Computed values

According to r2SCAN+D4, CH7N7O4 [Pc, no. 7] (-1% biaxial strain parallel to (001)) (remark: doubtful) has a hole effective mass (harmonic mean over directions) of 4.423 m₀. At the PBEsol level, BiInTe3 [R3m, no. 160] shows an electronic DOS in a window of about ±0.2 eV centered on the Fermi energy of 0.585 states/eV per atom. According to PBEsol, Fe2InN [P6_3/mmc, no. 194] has a transverse sound velocity v_t of the polycrystalline aggregate of 3.093 km/s and a θ_D from the mean sound velocity of 454.5 K. At the PET-OMat-S+D3(BJ) (machine-learned potential) level, W2Mo2S5Te3 [P3m1, no. 156] shows a volume of 19.7 Å^3/atom. At the PET-OMat-S (machine-learned potential) level, MnFe3 [R-3m, no. 166] (uniaxial strain ε = +1.2% along [0001]) shows an energy difference ΔE with respect to the unstrained lattice of 1.315 meV/atom and a longitudinal stress in uniaxial tension (+) or compression (−) of 2.989 GPa. According to EAM (force field), Au3Cu [Pm-3m, no. 221] has a volume of 15.3 Å^3/atom. Measurements on Au3Cu (Pm-3m) find a volume of 17.07 Å³/atom (diffraction). At the LDA level, Co6PtNi [Pmm2, no. 25] (remark: doubtful: it includes the strain energy of another functional's geometry) shows an enthalpy of formation of 0.04 eV/atom. According to Tersoff (force field), SiC [P3m1, no. 156] has a volume of 10.4 Å^3/atom. Measurements on SiC (24-layer polytype, R3m) find a volume of 10.37 Å³/atom (diffraction). At the HSE06 level, RbIn2TlSe4 [P-6m2, no. 187] shows a calculated bandgap of 1.43 eV. According to mBEEF, Zr2WTe6 [C2/m, no. 12] has an electronic DOS in a window of about ±0.2 eV centered on the Fermi energy of 0.674 states/eV per atom. According to HSE06+D3, La2Te2S [R-3m, no. 166] (+1.5% biaxial strain parallel to (0001)) has an electron effective mass m* of 0.58 m₀. At the PET-OMAD-S (machine-learned potential) level, RbAlSbH [P6_3mc, no. 186] shows a lowest zone-center optical phonon frequency (negative if imaginary) of 43.69 cm⁻¹. At the LDA level, InFeRh4Al2 [P4/mmm, no. 123] (remark: not the ground state) shows a magnetic moment per atom of 0.51 μB per atom. At the HSE12s level, Co6InSb [P4/mmm, no. 123] shows a magnetic moment per atom of 1.30 μB per atom. At the LDA level, Cs2Tl3I2Br3 [C2/m, no. 12] shows a hole effective mass (harmonic mean over directions) of 0.697 m₀. According to r2SCAN, KBaSb [P-62m, no. 189] has a unit-cell parameter a of 9.029 Å, a c of 5.230 Å, a mass density of 4.024 g/cm3 and an average nearest-neighbor distance ⟨d_NN⟩ of 3.533 Å. At the optPBE-vdW level, NaScAg2Cl6 [R3, no. 146] (under 6 GPa pressure) shows a volume of 21.3 Å^3/atom. At the SevenNet-0 (machine-learned potential) level, LaYO2Te [I4mm, no. 107] (ε_biax = -2.4% in the (001) plane, all other strains zero) shows an energy difference ΔE with respect to the unstrained lattice of 14.00 meV/atom and a mean biaxial stress (tension positive) of -4.557 GPa. At the SevenNet-0 (machine-learned potential) level, ScTi2FeO6 [R3, no. 146] shows a volume of 11.0 Å^3/atom. At the WC level, Ba2GaTaO6 [Fm-3m] shows an electron effective mass m* of 1.08 m₀. According to r2SCAN, CuScSeTe [R3m, no. 160] (uniaxial strain ε = -4.5% along [11-20]) has a mean lateral strain ε_lat of 1.742 %. At the PBEsol level, AgF2H [R-3m, no. 166] (-1% biaxial strain parallel to (0001)) shows a total (electronic + ionic) dielectric constant of 7.2. At the PBEsol level, TaW3Cu2 [Cmmm, no. 65] (uniaxial strain ε = -1.5% along [010]) shows an electronic DOS in a window of about ±0.2 eV centered on the Fermi energy of 0.654 states/eV per atom, an energy difference ΔE with respect to the unstrained lattice of 2.709 meV/atom and a longitudinal stress in uniaxial tension (+) or compression (−) of -3.842 GPa. According to HSE06, MgCd3S2Se2 [R3m] has a calculated E_g (direct) of 1.849 eV. According to r2SCAN, CaCu2O3 [Pmmn, no. 59] (-0.5% biaxial strain parallel to (001)) has an electronic DOS in a window of about ±0.4 eV centered on the Fermi energy of 0.276 states/eV per atom, an energy difference ΔE with respect to the unstrained lattice of 0.344 meV/atom and a mean biaxial stress (tension positive) of -0.976 GPa. According to MACE-MPA-0 (machine-learned potential), Nb3SnS6 [P6_322, no. 182] has a volume of 21.7 Å^3/atom. At the HSE06 level, CoCuO4 [I4_1md, no. 109] shows a volume of 8.9 Å^3/atom. According to PBEsol, Zn4TeSSe2 [Cm] (+2.4% uniaxial strain along [010]) has an energy difference ΔE with respect to the unstrained lattice of 2.696 meV/atom and a longitudinal stress in uniaxial tension (+) or compression (−) of 1.789 GPa. At the HSE06 level, Ta7TiAu4 [I4mm, no. 107] shows a calculated bandgap of 0.00 eV. According to HSE06+D3(BJ), ZrTiSe2Te2 [P3m1, no. 156] (under 3 GPa pressure) has a calculated bandgap of 0.00 eV. At the PBEsol level, Sc5Ag4Sn [P4/mmm] shows an electronic DOS in a window of about ±0.2 eV centered on the Fermi energy of 0.911 states/eV per atom. At the LAK level, Ir2HgGa [P4_2/mmc, no. 131] shows an imaginary part of the refractive index at 193 nm of 2.214.